First-principles data

PaCsTeO₆ (Imma, No. 74)
functional: DFT-r2SCAN
V/N: 18 Å3/atom

LiMgCoF6 (P42nm)
functional: r2SCAN+U
V/N: 11 Å3/atom

Y(CH₃ON)₂(HCO₂)₃ (C2, No. 5)
functional: DFT-r2SCAN
V/N: 10 Å3/atom
expt.: volume 9.98 Å³/atom (293 K, diffraction)

Rb2AcPuO6 (Fm-3m)
functional: r2SCAN+U
V/N: 18 Å3/atom

Ru₃Zr₂Hf (P3̄m1, No. 164)
functional: DFT-r2SCAN
V/N: 17 Å3/atom

C₃₈H₃₆ (P1̄, No. 2)
functional: r2SCAN+rVV10
V/N: 9 Å3/atom
expt.: volume 9.43 Å³/atom (90 K, diffraction)

VTi₃Se₈ (R3̄m, No. 166)
functional: r2SCAN+rVV10
V/N: 22 Å3/atom

C₁₂H₃₀IN₆NaO₆ (R3̄, No. 148)
functional: r2SCAN+rVV10
V/N: 9 Å3/atom